Computed values

When InVO4 (indium orthovanadate) (space group P-1, No. 2) is calculated with DFT-r2SCAN, the average volume per atom is 11.3 Å3/atom. When InVO4 (Cmcm) is measured, the volume is 13.53 Å³/atom (diffraction). When YReNSeF2 (space group P-1, No. 2) is calculated with r²SCAN+rVV10, the average volume per atom is 16.4 Å3/atom. When Mo3CrRh11Pt (space group Amm2, No. 38) is calculated with DFT-r2SCAN, the average volume per atom is 14.0 Å3/atom. When MoCrAl2Ge2 (space group P3_112, No. 151) is calculated with DFT-r2SCAN, the average volume per atom is 14.6 Å3/atom. When AlBSF4 (space group P2_1, No. 4) is calculated with r²SCAN+rVV10, the average volume per atom is 13.2 Å3/atom. When Sc5Ir2Bi (space group I4/mcm, No. 140) is calculated with DFT-r2SCAN, the average volume per atom is 21.6 Å3/atom. We ran DFT-r2SCAN on Co4Ga (space group R-3m, No. 166) and found that its average volume per atom is 11.4 Å3/atom. When LaAlZrO5 (space group P-1, No. 2) is calculated with DFT-r2SCAN, the average volume per atom is 13.7 Å3/atom. When YCF7 (space group P2_1/c, No. 14) is calculated with r²SCAN+rVV10, the average volume per atom is 11.3 Å3/atom. When Mo4RhB4 (space group C2/m, No. 12) is calculated with DFT-r2SCAN, the average volume per atom is 10.8 Å3/atom. When Nb2SiO5 (space group P-1, No. 2) is calculated with DFT-r2SCAN, the average volume per atom is 11.1 Å3/atom. When C40 chromium disilicide is calculated with DFT-r2SCAN, the average volume per atom is 11.6 Å3/atom. As measured, it has a volume of 12.02 Å³/atom (diffraction).